Computed values

[r2SCAN with spin–orbit coupling] CoNi2Pt8 (C2/m): Co orbital magnetic moment (spin quantization axis along b) = 0.045 Bohr magnetons, Ni orbital magnetic moment (spin quantization axis along b) = 0.009 Bohr magnetons, Co orbital moment for magnetization along [0.22 0 1] = 0.052 Bohr magnetons, Ni orbital moment for magnetization along [0.22 0 1] = 0.026 Bohr magnetons
[GW (G0W0 from r2SCAN)] FeH8Mg2Sr (P-3m1): theoretical direct gap E_g^dir = 3.58 eV, theoretical energy gap including spin-orbit interaction = 3.44 eV, theoretical smallest same-k valence-to-conduction gap with SOC = 3.57 eV
[r²SCAN] AuCu2Mg2Sc2Zn (P-4m2), Au-197 Mossbauer data: Au quadrupole splitting = 0.08 mm/s, zz component of the Au electric-field-gradient tensor in its principal axis system = 0.75 ×10²¹ V/m², EFG asymmetry (Au) = 0.00
[r2SCAN+rVV10] SrS2 (001) [I4/mcm]/MnTe (10-10) [P6_3/mmc]: potential step due to the interface dipole = -0.56 eV
[r2SCAN with spin–orbit coupling] CrHfNaS4 (P2/m): Cr orbital moment for magnetization along [1 0 −0.84] = -0.015 Bohr magnetons, Cr orbital magnetic moment (spin quantization axis along b) = -0.015 Bohr magnetons
[r2SCAN with spin–orbit coupling] MnNi3 (Pmmm): MCA constant = 0.11 MJ/m³, MCA energy = 0.0080 meV per magnetic atom, magnetocrystalline anisotropy field μ₀H_A = 0.20 T, magnetic hardness parameter √(K/(μ₀M_s²)) = 0.26, theoretical limit of the magnetic energy product (BH)_max = 196 kJ/m³; vs expt.: MnNi3 (L1_2, Pm-3m): magnetic anisotropy constant = 0.03 MJ/m³
[r²SCAN] ScMgIrPd (P4mm): zz component of the Ir electric-field-gradient tensor in its principal axis system = -3.32 ×10²¹ V/m², EFG asymmetry (Ir) = 0.00, absolute value of eQV_zz/h at the iridium nucleus = 65.4 MHz, max. NQR freq. (Ir) = 32.7 MHz
[r2SCAN with spin–orbit coupling] Ba2RhPt4Sb3 (P-4m2): orbital contribution to the Rh magnetic moment with spins oriented along the c axis = 0.116 Bohr magnetons, local orbital moment on Rh for spin quantisation along the a axis = 0.132 Bohr magnetons
[r2SCAN with spin–orbit coupling] VMoPt6 (C2/m): MCA constant = 0.50 MJ/m³, MCA energy = 0.38 meV per magnetic atom
[r2SCAN+rVV10] Cl18LuTa6 (R-3): net spin moment = 0.0 μB/atom
[r²SCAN] CoLa2Si (Amm2): Néel point = 110 K, T_MF = 202 K, bandwidth of the spin-wave dispersion = 339 meV, fastest spin-wave speed = 83 km/s
[r2SCAN+rVV10] Ca2Cl6Cs3 (I4/mmm): nearest-neighbour Ca–Cl distance = 2.70 Å, nearest-neighbour Cs–Cl distance = 3.39 Å
[G0W0 from PBE] KCu3S2 (C2/m), on the r2SCAN structure: theoretical direct gap E_g^dir = 1.44 eV; vs expt.: band gap = 1.46 eV (powder, UV-vis absorption)
[r²SCAN] Y4IrGa3 (Pmm2), 193Ir Mössbauer spectrum: Ir quadrupole splitting = 2.24 mm/s, zz component of the Ir electric-field-gradient tensor in its principal axis system = 13.5 ×10²¹ V/m², EFG asymmetry (Ir) = 0.68
[r²SCAN] Ni0.062Mg0.938S (Fm-3m), random substitutional alloy: net spin moment m_s = 0.00 μB/atom
[r2SCAN+rVV10] C16H28CoN2O8 (P-1): mean N Bader volume = 8.6 Å³, mean H Bader volume = 5.9 Å³, mean Co Bader volume = 10.1 Å³, mean C Bader volume = 7.1 Å³, mean O Bader volume = 14.5 Å³